{"compound": "K2ThS3", "space_group": "C2/m", "method": "r2SCAN+rVV10", "formation energy from the elements [eV per atom]": -1.99}
{"compound": "MgBe2N2 (magnesium beryllium nitride)", "space_group": "P-3m1", "method": "r2SCANh", "formation energy from the elements [eV per atom]": -1.23}
{"compound": "intermetallic Ir3Zn", "space_group": "Imm2", "method": "r2SCAN", "formation energy from the elements [eV per atom]": -0.12}
{"compound": "Li4Ni3Ti5O16 (lithium nickel titanium oxide)", "space_group": "P2/m", "method": "r2SCAN+U", "formation energy from the elements [eV per atom]": -2.54}
{"compound": "Fe2NiB (iron nickel boride)", "space_group": "Pnma", "method": "r2SCAN", "formation energy from the elements [eV per atom]": -0.15}
{"compound": "Ta5SeS", "space_group": "I4mm", "method": "vdW-DF-cx", "formation energy from the elements [eV per atom]": -0.48}
{"compound": "intermetallic Ta2Cr3Al", "space_group": "R-3m", "method": "r2SCAN", "formation energy from the elements [eV per atom]": -0.07}
{"compound": "intermetallic DyAuIn2", "space_group": "I4/mmm", "method": "r2SCAN", "formation energy from the elements [eV per atom]": -0.66}
{"compound": "Sc7In3", "space_group": "Immm", "method": "r2SCAN", "formation energy from the elements [eV per atom]": -0.42}
{"compound": "Mg2InCr3S8", "space_group": "R-3m", "method": "r2SCAN", "formation energy from the elements [eV per atom]": -1.18}
{"compound": "intermetallic YFeAl", "space_group": "P-62m", "method": "r2SCAN", "formation energy from the elements [eV per atom]": -0.16}
{"compound": "α-cristobalite germanium(IV) oxide", "space_group": "P4_12_12", "method": "r2SCAN", "formation energy from the elements [eV per atom]": -1.75, "experiment": "GeO2 (hexagonal, P3121): formation enthalpy -551 kJ/mol, or -1.904 eV/atom (298 K)"}
{"compound": "MgFeP (magnesium iron phosphide)", "space_group": "P4/nmm", "method": "r2SCAN", "formation energy from the elements [eV per atom]": -0.53}
{"compound": "sulvanite Cu3NbS4", "space_group": "P-43m", "method": "HSEsol", "formation energy from the elements [eV per atom]": -0.74}
{"compound": "rutile-type zinc(II) fluoride", "method": "r2SCAN0", "formation energy from the elements [eV per atom]": -2.73, "experiment": "formation enthalpy -764.4 kJ/mol, or -2.641 eV/atom (298 K, fluorine bomb calorimetry)"}
{"compound": "ε-tantalum(III) nitride", "space_group": "P-62m", "method": "r2SCAN", "formation energy from the elements [eV per atom]": -1.36, "experiment": "TaN (phase not stated): formation enthalpy -252 kJ/mol (298 K)"}
{"compound": "CaMn4O8 (calcium manganese oxide)", "space_group": "P2_1/c", "method": "HSE06", "formation energy from the elements [eV per atom]": -2.03}
{"compound": "Sr2VCl6 (strontium vanadium chloride)", "space_group": "P2_1/c", "method": "r2SCAN", "formation energy from the elements [eV per atom]": -2.47}
{"compound": "Zr2SiAs3", "space_group": "P-4m2", "method": "r2SCAN", "formation energy from the elements [eV per atom]": -0.90}
{"compound": "C3A (Ca3Al2O6)", "space_group": "I4/mmm", "method": "PBE0", "formation energy from the elements [eV per atom]": -3.08, "experiment": "Ca3Al2O6 (Pa-3): formation enthalpy -3587.8 kJ/mol (298.15 K)"}
{"compound": "intermetallic HfMo2", "space_group": "P6_3/mmc", "method": "r2SCAN+rVV10", "formation energy from the elements [eV per atom]": -0.14, "experiment": "HfMo2 (Fd-3m): formation enthalpy -19.2 kJ/mol (powder, high-temperature direct synthesis calorimetry)"}
{"compound": "La3BiS6 (lanthanum bismuth sulfide)", "space_group": "R-3", "method": "r2SCAN+rVV10", "formation energy from the elements [eV per atom]": -1.95}
{"compound": "Nb2V3Si4 (niobium vanadium silicide)", "space_group": "P2_1/c", "method": "r2SCAN", "formation energy from the elements [eV per atom]": -0.65}
{"compound": "Ca3Hg", "space_group": "Pnma", "method": "r2SCAN", "formation energy from the elements [eV per atom]": -0.35, "experiment": "formation enthalpy -118 kJ/mol (298 K, Knudsen effusion mass spectrometry)"}